Co5Ag3 (space group P3m1) by PET-OMat-S (machine-learned potential) -> G$_{VRH}$ 46.00 GPa, polycrystalline Young's modulus (Hill) 124.1 GPa, c$_{11}$ 229.9 GPa, c$_{12}$ 127.3 GPa, c$_{13}$ 78.91 GPa, c$_{33}$ 214.7 GPa
Sr$_{2}$SeBr$_{2}$ (space group R$\bar{3}$m), freestanding sheet, 2 ML by HSE06+D3 -> electron affinity (EA) 2.92 eV
Ni$_{8}$Fe$_{3}$Mn (space group Fmmm) by r²SCAN -> near-Fermi-level density of states (DOS, window half-width ≈ 0.4 eV) 0.660 states/eV per atom, spin polarization near E$_{F}$ -56.80 %, maximum atom-resolved spin moment 3.623 μB
Ir$_{2}$Lu$_{5}$ (space group C2/c) by PBEsol -> V/N 23.5 Å³ per atom; vs expt.: volume 23.72 Å³/atom (diffraction)
CoZr$_{6}$As$_{2}$ (space group P31m), V$_{As}^{0}$, 27-atom host supercell, chemical potentials taken from the elemental phases by AM05 (remark: doubtful: it includes the strain energy of another functional's geometry) -> ΔE$_{f}$ 4.83 eV
Y2Co2IrRh (space group C2/m) by r²SCAN (remark: not the ground state; doubtful) -> V/N 16.8 Å³ per atom
Ni$_{2}$HfSi$_{2}$ (space group I4/mmm) by r²SCAN -> V/N 13.3 Å³ per atom
InCuMg$_{2}$Se$_{4}$ (space group Cm) by r²SCAN -> length of lattice vector a 15.31 Å, lattice parameter b 4.177 Å, unit-cell edge length c 7.217 Å